Calculated properties

TaNb2Mo3 (Cmm2), V substituting for Ta, 1 in 4 by HSE06 => mean density of states in a window of roughly ±0.4 eV centred on E_F 0.631 states/eV per atom
Bi2Sc2La2P (I4/mmm, tetragonal), antimony at the bismuth position, 1 in 10 by HSE06 => mean density of states in a window of roughly ±0.4 eV centred on E_F 0.662 states/eV per atom
AsP3 (R3), neutral H interstitial, 36-atom cell, As-rich by SCAN+rVV10 (remark: doubtful: it includes the strain energy of another functional's geometry) => formation energy E_f 0.93 eV
PtCs2F4Cl2 (I4/mmm, tetragonal), rubidium at the cesium position, 1 in 8 by r2SCAN => lattice parameter a 7.009 Å, unit-cell edge length c 8.241 Å, avg. dopant–NN distance (12 neighbors) 3.291 Å, change in average atomic volume -1.299 %
Ga3Fe4V (I4/mmm, tetragonal), neutral gallium vacancy (site 2 of 2), 32-atom cell, from the pure elements by r2SCAN (remark: doubtful: it relaxed to a cell whose proportions differ from the given one's by over 8%) => formation energy E_f 1.40 eV
Al2In3PSb4 (R3m, rhombohedral) by PET-MAD-S 1.6 (machine-learned potential) => softest optical mode frequency at q = 0 (negative if unstable) 26.80 cm-1
Sc2C (P-3m1, trigonal), lanthanum at the scandium position, 1 in 18 by r2SCAN+D3(BJ)-ATM+SOC => mean density of states in a window of roughly ±0.4 eV centred on E_F 0.741 states/eV per atom
ZrSe2 (R-3m, rhombohedral) by HSE06+D3 => calculated E_g (direct) 1.852 eV, direction-averaged hole mass m_h (harmonic mean) 0.278 m_0 [lab value: ZrSe2 (P-3m1): smallest direct gap = 1.61 eV]
1T-NbS2, lithium at the niobium position, 1 in 9 by PET-OMat-S (machine-learned potential) (remark: doubtful: it includes the strain energy of another functional's geometry) => substitutional energy 1.46 eV
AlGa3Cu4Sc2 (P-4m2, tetragonal) by r2SCAN => mean density of states in a window of roughly ±0.4 eV centred on E_F 0.479 states/eV per atom
NaCaLaF6 (P3) by r2SCAN => calculated widest DOS gap near the Fermi level E_F 7.452 eV, calculated highest occupied to lowest unoccupied eigenvalue gap 7.452 eV
Mg3Y3AgZn2 (P-62m), (10-10) surface, 19.4 Å film by LDA => mean density of states in a window of roughly ±0.2 eV centred on E_F 1.056 states/eV per atom
Bi2SbSe3 (P-3m1, trigonal), neutral antimony vacancy, 36-atom cell, from the pure elements by TM (remark: doubtful: it includes the strain energy of another functional's geometry) => formation energy E_f 1.88 eV
MgCr6P4 (P-6m2) by LDA => mean density of states in a window of roughly ±0.4 eV centred on E_F 1.054 states/eV per atom, spin polarization near the Fermi level -1.26 %, highest spin moment of any atom 0.368 μB
Pb2CdI6 (P-31m) by PET-OMAD-S+D3(BJ) (machine-learned potential) => ΔE_f -0.90 eV atom⁻¹
KLiCu2Cl4 (I222), (001) surface, 12.0 Å film by HISS => electron affinity χ 2.27 eV
USb2O6 (C2/m), neutral O vacancy (next to 1 U), 36-atom cell, from the pure elements by MS-PBEl (remark: doubtful: it includes the strain energy of another functional's geometry) => formation energy E_f 3.86 eV
Mo3Ti(110) slab (Fm-3m, cubic), 6.6 Å film by r2SCAN => calculated band gap 0.00 eV
Pt2S3Se (P21/m), sheet, 1 layer by LDA => electron affinity χ 4.82 eV
Sc2In2GaN5 (Immm), (010) surface, 6.8 Å film by sX-LDA => calculated E_g (direct) 1.388 eV
RhKTe2 (P-3m1, trigonal), iridium at the rhodium position, 1 in 9 by HSE06 => calculated widest DOS gap near the Fermi level E_F 1.010 eV, calculated highest occupied to lowest unoccupied eigenvalue gap 1.010 eV
TiHf2Mg3N6 (C2/m, monoclinic) by PBEsol (remark: doubtful) => electron effective mass m* 0.40 m_0
PH4I (P4/nmm), Sn substituting for P, 1 in 8 by PBEsol+SOC (remark: doubtful) => total spin magnetic moment of the cell 0.489 μB, highest spin moment of any atom 0.032 μB
InCrO2 (R-3m), Mg substituting for In, 1 in 7 by PBEsol => lattice parameter a 2.973 Å, unit-cell edge length c 19.47 Å, avg. dopant–NN distance (2 neighbors) 2.139 Å, change in average atomic volume -1.434 %